Formula	Symmetry	System	Functional	Remark	Result	measured
MgZnHfO4	Imma, no. 74	point defect S(O) (next to 2 Hf, 1 Mg and 1 Zn), sublattice concentration 1/16	r2SCAN	-	calculated widest gap near the Fermi level 3.092 eV; calculated gap between filled and empty levels 3.092 eV	-
ilmenite-type CaSnO3	-	-	LDA	-	calculated widest gap near the Fermi level 3.064 eV; calculated gap between filled and empty levels 3.064 eV	band gap = 4.4 eV (powder, optical absorption)
Ba2La2ZnW2O12	R-3	Nb substituting for W, 1 in 4	BEEF-vdW	-	calculated widest gap near the Fermi level 3.193 eV; calculated gap between filled and empty levels 0.000 eV	undoped Ba2La2ZnW2O12 (R-3): band gap = 3.75 eV (powder, diffuse reflectance)
KNa2Au3As2	R-3m	neutral K vacancy, 32-atom cell	r2SCAN+rVV10	-	calculated widest gap near the Fermi level 0.348 eV; calculated gap between filled and empty levels 0.000 eV	-
CaTeO4	P2/c, no. 13	point defect Mg(Ca), sublattice concentration 1/8	RS-DDH	-	calculated widest gap near the Fermi level 4.691 eV; calculated gap between filled and empty levels 4.691 eV	-
In3Ga5P8	Cm, no. 8	point defect Ge(Ga) (site 2 of 5), sublattice concentration 1/15	AM05	doubtful	calculated widest gap near the Fermi level 0.302 eV	-
Cs2ZrSe3	Cmcm	neutral Zr vacancy, 24-atom cell	HISS+SOC	-	calculated widest gap near the Fermi level 1.642 eV; calculated gap between filled and empty levels 1.642 eV	-
BeCu2SiS4	I-42m, no. 121	point defect Pb(Cu), sublattice concentration 1/10	LDA	-	calculated widest gap near the Fermi level 1.147 eV; calculated gap between filled and empty levels 0.000 eV	-
Ca2AlTaO6	P21/c	-	HSE06	-	calculated widest gap near the Fermi level 5.911 eV; calculated gap between filled and empty levels 5.911 eV	-
W2S3Se	Pc	-	HSE06+D3(BJ)	-	calculated widest gap near the Fermi level 1.536 eV; calculated gap between filled and empty levels 1.536 eV	-
In4AlPAs4	Cm, no. 8	neutral point defect Va(As) (site 4 of 4), 30-atom supercell	PBEsol	-	calculated widest gap near the Fermi level 0.397 eV; calculated gap between filled and empty levels 0.000 eV	-
beta-SeO2	-	point defect Fe(Se) (site 1 of 2), 6.25% Fe doping	DD-r2SCANH	-	calculated widest gap near the Fermi level 3.557 eV; calculated gap between filled and empty levels 3.557 eV; net spin moment of the cell 4 μB; largest spin moment on one atom 3.434 μB	-
YSc3In2N6	P3m1, no. 156	neutral point defect Y(In) (site 1 of 2), 48-atom supercell	DSH	-	calculated widest gap near the Fermi level 1.810 eV; calculated gap between filled and empty levels 1.810 eV	-
rock-salt ZnO	-	-	HSE06	-	calculated widest gap near the Fermi level 2.695 eV; calculated gap between filled and empty levels 2.695 eV	ZnO (P63mc): band gap = 3.37 eV (300 K)
In2Al5As7	Cm, no. 8	neutral point defect As(In) (site 2 of 2), 42-atom supercell	B3PW91	-	calculated widest gap near the Fermi level 1.554 eV; calculated gap between filled and empty levels 1.554 eV	-
ZnTe	-	point defect Cd(Zn), 12.5% Cd doping	MS-PBEl	-	calculated widest gap near the Fermi level 1.225 eV; calculated gap between filled and empty levels 1.225 eV	undoped ZnTe (cubic, F-43m): band gap = 2.25 eV (300 K)
Ga8N7P	Cm, no. 8	-	DD-r2SCANH	-	calculated widest gap near the Fermi level 2.220 eV; calculated gap between filled and empty levels 2.220 eV	-
TlSnCl3	P-1	neutral Sn interstitial, 30-atom cell	HSE06	-	calculated widest gap near the Fermi level 1.703 eV; calculated gap between filled and empty levels 1.703 eV	-
InGa6P7	R3m, no. 160	-	BLYP+D3(BJ)	-	calculated widest gap near the Fermi level 1.188 eV; calculated gap between filled and empty levels 1.188 eV	-
Zn2SSe	Pmm2, no. 25	-	PBE0-1/3	-	calculated widest gap near the Fermi level 3.992 eV; calculated gap between filled and empty levels 3.992 eV	-
In3GaAl3N7	Cm, no. 8	point defect Cd(In) (site 1 of 3), sublattice concentration 1/6	DD-PBE0	-	calculated widest gap near the Fermi level 1.013 eV; calculated gap between filled and empty levels 0.000 eV	-
BaGeAs2O8	C2/m, no. 12	neutral point defect Ge(i), 36-atom supercell	DD-r2SCANH	-	calculated widest gap near the Fermi level 4.974 eV; calculated gap between filled and empty levels 4.974 eV	-
Ge3Si2C3	Fmm2, no. 42	-	LDA	-	calculated widest gap near the Fermi level 0.214 eV; calculated gap between filled and empty levels 0.214 eV	-
TiPtS2Se2	Pm, no. 6	neutral point defect Pt(Se) (next to 1 Pt and 2 Ti), 24-atom supercell	HSE06	-	calculated widest gap near the Fermi level 1.110 eV; calculated gap between filled and empty levels 1.110 eV	-
SnSb2Te4	R-3m, no. 166	point defect Pb(Sn), sublattice concentration 1/4	TASK	-	calculated widest gap near the Fermi level 0.641 eV; calculated gap between filled and empty levels 0.641 eV	-
SnPt3S4Se4	P-3m1, no. 164	neutral point defect Pt(S) (site 1 of 2), 36-atom supercell	r2SCAN+rVV10	-	calculated widest gap near the Fermi level 0.615 eV; calculated gap between filled and empty levels 0.615 eV	-
Rb4SSe	P4/mmm, no. 123	neutral point defect Va(S), 48-atom supercell	HSE06	doubtful	calculated widest gap near the Fermi level 2.081 eV	-
johachidolite (CaAlB3O7)	-	point defect Ge(Al), sublattice concentration 1/4	DD-r2SCANH	-	calculated widest gap near the Fermi level 4.400 eV; calculated gap between filled and empty levels 3.229 eV; net spin moment of the cell 1 μB; largest spin moment on one atom 0.293 μB	-
delafossite ScCuO2	R-3m, no. 166	point defect Gd(Sc), sublattice concentration 1/7	LDA+U	-	calculated widest gap near the Fermi level 2.222 eV; calculated gap between filled and empty levels 2.222 eV	undoped ScCuO2 (3-layer polytype, R-3m): optical gap = 3.88 eV (powder, UV-vis absorption spectra)
WMo3S6Te2	Pm, no. 6	neutral point defect Va(S) (site 2 of 6), 24-atom supercell	r2SCAN+rVV10	-	calculated widest gap near the Fermi level 0.264 eV; calculated gap between filled and empty levels 0.264 eV	-
InGaAlSb3	P2	Si substituting for In, 1 in 4	HSE06	-	calculated widest gap near the Fermi level 0.467 eV; calculated gap between filled and empty levels 0.000 eV	-
Mg2Zn4SSe5	P3m1, no. 156	neutral point defect Va(Mg) (site 1 of 2), 48-atom supercell	r2SCAN+D3(BJ)	-	calculated widest gap near the Fermi level 2.136 eV; calculated gap between filled and empty levels 0.000 eV	-